DFT results

AlFO(100) slab (Pnma, no. 62) by r2SCAN+rVV10 → surface energy 0.64 J/m2
As2Lu4O9 (P1, no. 1) by r2SCANh → net magnetic moment 0.00 μB/atom
CuAl5 (Cmcm) by r2SCAN → shear modulus 55 GPa, Young's modulus 138 GPa
1T-S2Zr (P-3m1, no. 164) by r2SCAN+D4 → shear modulus 23 GPa, Young's modulus 57 GPa
TaTe3 (Cmcm, no. 63) by Eliashberg theory (on r2SCAN's linear response, with PBEsol's spin-orbit correction) → product of λ and the phonons' mean square energy in r2SCAN, with any correction for spin-orbit coupling 80 meV², logarithmic mean energy of the phonons that couple in r2SCAN, with any correction for spin-orbit coupling 10.8 meV
Sc5Sb3Te2 (Immm) by r2SCAN+rVV10 → density 5.57 g/cm³, energy above competing phases 30 meV/atom, cohesive energy 4.68 eV/atom, states at Fermi level 0.42 per eV per atom
NiAl2 (Fm-3m), spin-orbit: if heavy by r2SCAN with the coupling to phonons → Sommerfeld coefficient γ in r2SCAN, with any correction for spin-orbit coupling 3.91 mJ/(mol K²)
OSc2(210) slab (Fd-3m, no. 227) by r2SCAN → surface energy 1.48 J/m2
In3Sc7 (Cmmm, no. 65) by r2SCAN → density 4.73 g/cm³, energy above competing phases 63 meV/atom, cohesive energy 3.91 eV/atom, states at Fermi level 0.63 per eV per atom
As4Ba3Si2 (C2/c, no. 15) by r2SCAN → lattice thermal conductivity in its best direction at 300 K by the Boltzmann equation in r2SCAN 1.41 W/(m K), share of the lattice thermal conductivity in r2SCAN at 300 K that is left in grains of 50 nm 66.9 %
C3Lu2Mo2 (C2/m, no. 12) by r2SCAN → bulk modulus 173 GPa
B2MnTa2 (P4/mbm, no. 127) by r2SCAN+rVV10 → volume 11.1 Å³/atom
ordered Mg0.2Hg0.8S (I-4m2, no. 119) by HSE06 → theoretical least direct gap 0.96 eV
Bi4Te3S3 (Cm) by HSE06 → theoretical band gap 0.64 eV; vs observed: Bi2Te1.5S1.5 (alloy, R-3m): band gap 0.2 eV (ARPES at 10-80 K)
Ag6MnTaSe8 (F-43m) by r2SCAN → shear modulus 9 GPa, Young's modulus 23 GPa
Cr2Te4Tl (C2/m, no. 12) by r2SCAN+rVV10 → volume 30.2 Å³/atom
ordered ZnTe0.125Se0.875(100) slab (F-43m, no. 216) by r2SCAN → surface energy 0.55 J/m2
zinc-blende SZn, temperature: 300, grain: 1 by Boltzmann equation in r2SCAN → mean lattice thermal conductivity at 300 K by the Boltzmann equation in r2SCAN 36.06 W/(m K), lattice thermal conductivity in its worst direction at 300 K by the Boltzmann equation in r2SCAN 36.06 W/(m K), ratio of the best direction's lattice thermal conductivity to the worst's at 300 K by the Boltzmann equation in r2SCAN 1.00, mean width of the phonons, as a share of their frequency, at 300 K by the Boltzmann equation in r2SCAN 1.78 %, share of the lattice thermal conductivity that is tunnelling between modes at 300 K by the Boltzmann equation in r2SCAN 1.07 %, mean lattice thermal conductivity in grains of 1 nm at 300 K by the Boltzmann equation in r2SCAN 0.582 W/(m K); vs observed: thermal conductivity 0.27 W/(cm K) (cubic, 300 K)
MoO6Y2 (P2/c, no. 13) by a fit to the RPA's screening (on r2SCAN's bands) → inverse range of the screening 1.43 Å⁻¹
InLa3O6 (Cmc21, no. 36) by r2SCAN → bulk modulus 119 GPa
HoLi3P2 (P-3m1, no. 164) by TASK (remark: 4f levels left out) → theoretical excess of the least direct gap over the band gap in TASK 1.06 eV
Al3Co7(105) slab (P4/mmm, no. 123) by r2SCAN → surface energy 2.29 J/m2
AlBrCa2O3 (P4/nmm, no. 129), gap: HSE06 by the Bethe-Salpeter equation (on r2SCAN's bands, from HSE06's gap) → photon energy of the first bright exciton (counted from HSE06's gap) 5.66 eV
C4NbZr3 (R-3m, no. 166) by r2SCAN → resistivity at 300 K of a square wire 8 nm wide in r2SCAN, with any correction for spin-orbit coupling 59.2 μΩ cm, Drude lifetime of the electrons at 300 K in r2SCAN, with any correction for spin-orbit coupling 7.4 fs, phonon-limited resistivity at 77 K by Ziman's formula in r2SCAN, with any correction for spin-orbit coupling 3.65 μΩ cm, plasma energy in r2SCAN, with any correction for spin-orbit coupling 4.24 eV, rise of the phonon-limited resistivity with temperature at 300 K in r2SCAN, with any correction for spin-orbit coupling 0.447 % per K, ratio of the highest to the lowest resistivity by direction 1.03